Calculated properties

TiS2 (P-3m1), +2.4% biaxial strain in the (0001) plane
functional: r²SCAN+rVV10
remark: without LO-TO splitting
ω$_{max}$(Γ): 357 cm-1

MoC (Cmcm), on the lattice of MoB
functional: optB88-vdW
near-Fermi-level density of states (DOS, window half-width ≈ 0.2 eV): 0.489 states/eV per atom
average band velocity magnitude at E$_{F}$: 5.275 10⁵ m/s

HfSn$_{2}$S$_{3}$Se$_{3}$ (P3m1)
functional: HSE
computed min. direct gap: 1.877 eV

Y$_{2}$AuCuSb$_{4}$ (P$\bar{4}$m2), +1% biaxial strain in the (001) plane
functional: GGA-PBEsol
ε$_{zz}$ (z normal to the (001) plane): -1.305 %

CdZnS$_{2}$ (P$\bar{4}$m2)
functional: GGA-PBEsol
m$_{e}$*: 0.14 m0

ScBN$_{2}$ (Cm), at 12 GPa
functional: rev-vdW-DF2
cell length a: 12.87 angstrom
b: 2.764 angstrom
c-axis length: 7.473 angstrom
theoretical density: 3.817 g/cm^3
mean nearest-neighbor separation: 1.672 angstrom

KCl, -2.4% biaxial strain in the (001) plane
functional: PBE+D3(BJ)
atomic volume: 30 A^3/atom
experimental value: unstrained KCl (Fm-3m): volume = 31.08 Å³/atom (298 K, diffraction)

Ag$_{5}$CuSn$_{2}$ (Pm), +1.12% shear strain between [001] and [010]
functional: GGA-PBEsol
mean nearest-neighbor separation: 2.848 angstrom
distance from tin to the closest atom in its first coordination shell: 2.821 angstrom
maximum distance from Sn to its first-shell neighbors: 3.018 angstrom

TaPbS2 (P63/mmc)
functional: WC
computed bandgap: 0.0 eV
experimental value: band gap = 0 eV (a metal, no gap)

In$_{3}$P$_{2}$As (Pmm2), -2% biaxial strain in the (001) plane
functional: GGA-PBEsol
energy relative to the unstrained structure: 5.782 meV/atom
average in-plane stress (tensile positive): -1.785 GPa

CdZn$_{7}$O$_{8}$ (Amm2), on the lattice of MgZn7O8
functional: r²SCAN
m$_{e}$*: 0.16 m0

TiSn$_{2}$Se$_{6}$ (R$\bar{3}$)
functional: r²SCAN
remark: doubtful: it includes the strain energy of another functional's geometry
formation energy: -0.6 eV per atom

FePt$_{2}$Ni (Pmmm), -1.2% uniaxial strain along [001]
functional: MACE-MPA-0 (machine-learned potential)
atomic volume: 14 A^3/atom

MgGeAs2 (I-42d)
functional: r²SCAN+D3(BJ)
atomic volume: 24 A^3/atom

WMo3 (R-3m), +1.2% uniaxial strain along [1-100]
functional: GGA-PBE
mean strain normal to the load axis: -0.366 %

NaCrO2 (C2/m), -1.5% uniaxial strain along [001]
functional: GGA-PBE
net magnetic moment μ: 0.0 μB/atom

K$_{3}$Mo$_{2}$O$_{7}$I (P6$_{3}$/mmc)
functional: RPBE
remark: doubtful: it includes the strain energy of another functional's geometry
formation energy: -1.9 eV per atom

Y$_{2}$Ag$_{5}$Al (R$\bar{3}$m)
functional: PET-OMat-S (machine-learned potential)
bulk modulus B: 76 GPa

Nb$_{2}$RuCo$_{3}$ (P6$_{3}$/mmc)
functional: r²SCAN
net magnetic moment μ: 0.8 μB/atom

Al3P2Sb (P3m1), on the lattice of Ga3P2Sb
functional: GGA-PBE
remark: without LO-TO splitting
ω$_{max}$(Γ): 424 cm-1

GeBiSbS4, sheet
functional: WC
remark: doubtful
electron affinity (EA): 5.2 eV

AgCu3O2 (R-3m)
functional: r²SCAN+rVV10
Debye temperature from elastic constants: 165.2 K

Zn$_{2}$Hg$_{4}$S$_{3}$Te$_{3}$ (P3m1)
functional: Stillinger-Weber (force field)
atomic volume: 27 A^3/atom

Ga$_{2}$Al$_{3}$As$_{4}$P (R3m)
functional: GGA-PBE
reciprocal of the direction-averaged inverse hole effective mass: 0.179 m0

antiperovskite Co$_{3}$GaN
functional: GGA-PBEsol
near-Fermi-level density of states (DOS, window half-width ≈ 0.2 eV): 0.684 states/eV per atom
spin polarization near the Fermi level: -20.90 %
maximum site-projected spin moment: 0.782 μB

Ta$_{8}$CN$_{7}$ (Pm)
functional: PET-MAD-S 1.6 (machine-learned potential)
bulk modulus B: 229 GPa

WMo7N8 (P-6m2), +1% uniaxial strain along [0001]
functional: r²SCAN
near-Fermi-level density of states (DOS, window half-width ≈ 0.4 eV): 0.371 states/eV per atom
energy relative to the unstrained structure: 2.149 meV/atom
uniaxial stress (tension positive): 6.622 GPa

TaSbS5 (I4mm)
functional: GGA-PBE
formation energy: -0.2 eV per atom

GaBP$_{2}$ (P$\bar{4}$m2)
functional: GGA-PBEsol
bulk modulus B: 117 GPa

Zr$_{6}$C$_{5}$N (P$\bar{3}$m1)
functional: SevenNet-0 (machine-learned potential)
single-crystal elastic constant C44: 155.6 GPa
Poisson's ratio ν$_{H}$ in the Hill approximation: 0.254
aggregate compressional wave velocity V$_{P}$: 7.983 km s⁻¹
polycrystalline transverse sound velocity: 4.585 km s⁻¹
Debye temperature from elastic constants: 644.2 K

GeSi$_{5}$C$_{6}$ (P3m1), on the lattice of SnSi5C6
functional: GGA-PBE
computed min. direct gap: 3.106 eV

cubic Cs$_{3}$AlF$_{6}$, +1% uniaxial strain along [110]
functional: GGA-PBE
computed bandgap: 6.7 eV